First-principles data

## (010)-oriented orthorhombic UCoGe surface (Pnma), t_film = 4.3 Å
r²SCAN results
net magnetization: 0.11 μ_B/atom

## (100)-oriented orthorhombic GdNiO3 surface (Pnma), t_film = 8.2 Å
r²SCAN results
electronic density of states near the Fermi level (within about 0.2 eV): 0.148 states/eV per atom
DOS spin polarization near E_F: 84.97 %
largest local magnetic moment (spin contribution): 6.925 Bohr magnetons

## ramsdellite-type TiO2, lanthanum on the titanium site (La(Ti)), 1 in every 8 substituted
r²SCAN results
net spin magnetisation per cell: 1 Bohr magnetons
largest local magnetic moment (spin contribution): 0.452 Bohr magnetons

## tetragonal BaMgAg (P4/nmm)
GGA-PBEsol results
electronic density of states near the Fermi level (within about 0.2 eV): 0.912 states/eV per atom
G_VRH: 9.71 GPa
aggregate Young's modulus Y (VRH): 25.82 GPa
C11: 40.67 GPa
C12: 18.41 GPa
C13: 21.05 GPa

## tetragonal Ga5As3Sb2 (I-4m2), neutral gallium antisite on the arsenic site (Ga(As)) (site 1 of 2), pure-element reservoirs, 30-atom supercell
r²SCAN results
ΔE_f: 2.02 eV

## triclinic CuI3 (P-1), neutral iodine monovacancy (V(I)) (site 1 of 3), supercell size: 32 atoms
HSE results
electronic density of states near the Fermi level (within about 0.4 eV): 0.413 states/eV per atom

## orthorhombic Nb3TaC3 (Cmcm)
PET-OMAD-S (machine-learned potential) results
G_VRH: 125.6 GPa
aggregate Young's modulus Y (VRH): 322.9 GPa
highest Γ-point phonon frequency of the simulation cell: 679.5 cm^-1
Hill-averaged Poisson ratio: 0.286
polycrystalline P-wave velocity: 6.613 km s⁻¹
shear sound speed (polycrystalline): 3.622 km s⁻¹

## orthorhombic In6NP5 (Pmm2), tin on the indium site (Sn(In)) (site 4 of 4), 1 in every 12 substituted
LDA results
remark: doubtful: it includes the strain energy of another functional's geometry
substitution energy E_sub: 0.62 eV

## orthorhombic NbIrCo (Cmcm)
r²SCAN results
computed VBM–CBM gap: 0.00 eV

## CsKAg2F6 (I422)
LDA results
remark: doubtful
ΔH_f: -2.01 eV atom⁻¹

## trigonal Zr2SnPtSe8 (P3m1)
GFN1-xTB (tight binding) results
computed E_LUMO − E_HOMO: 0.198 eV

## Mo3Ir (Pm-3n), Li substituting for Ir, 1 in 8
PET-OMat-S (machine-learned potential) results
substitution energy E_sub: 1.51 eV

## orthorhombic Hf2MoZn2 (Cmmm)
GGA-PBEsol results
ΔH_f: -0.11 eV atom⁻¹

## monoclinic SO3 (P21/c), bromine on the oxygen site (Br(O)) (site 1 of 3), 1 in every 24 substituted
LDA results
net spin magnetisation per cell: 1 Bohr magnetons
largest local magnetic moment (spin contribution): 0.180 Bohr magnetons

## RbAuI4O12 (C2), neutral I vacancy (site 2 of 2), 36-atom cell
r2SCAN+D3(BJ)-ATM results
remark: doubtful: the cell isn't fully relaxed
computed widest gap in the density of states around E_F: 1.851 eV
computed E_LUMO − E_HOMO: 1.851 eV
expt.: undoped RbAuI4O12 (C2): band gap = 2.5 eV

## cubic NbNi2Sn (Fm-3m)
LDA results
electronic density of states near the Fermi level (within about 0.4 eV): 0.741 states/eV per atom

## (100)-oriented tetragonal CaCo2Sb2 surface (I4/mmm), t_film = 8.5 Å
HSE results
WF: 4.51 eV

## monoclinic MgZnW2O8 (P2)
r²SCAN results
cell volume per atom: 11.0 Å³/atom

## HfZrW4O16 (C2/m)
rev-vdW-DF2 results
average distance from Zr to its 6 nearest neighbors: 2.082 Å
average distance from Hf to its 6 nearest neighbors: 2.062 Å

## MnBiVO5 (P1), Cr substituting for Mn, 1 in 4
r2SCAN+rVV10 results
remark: doubtful: it includes the strain energy of another functional's geometry
substitution energy E_sub: 0.16 eV

## tetragonal CdCoO2 (P4/mmm)
HSE12s results
largest local magnetic moment (spin contribution): 2.795 Bohr magnetons

## Ag2Al (P-62m), neutral Al vacancy (site 2 of 2), 27-atom cell
HSE results
remark: doubtful
electronic density of states near the Fermi level (within about 0.4 eV): 0.182 states/eV per atom

## (010)-oriented orthorhombic Mg4La2IrRh surface (Amm2), t_film = 6.2 Å
HSE12s results
electronic density of states near the Fermi level (within about 0.2 eV): 0.547 states/eV per atom

## (100)-oriented orthorhombic PbTi2O5 surface (Pmmn), t_film = 7.4 Å
HSE results
IP: 6.64 eV